- AgZn<sub>2</sub>AlSe<sub>4</sub> [Pm]: revM11 calculated E<sub>g</sub> (direct) 5.745 eV
- Sb<sub>2</sub>SSe<sub>2</sub> [Cc]: TPSSh calculated E<sub>g</sub> (direct) 1.398 eV; vs measured: Sb2SSe2 (alloy, Pnma): band gap 1.25 eV (nanostructure, optical absorption)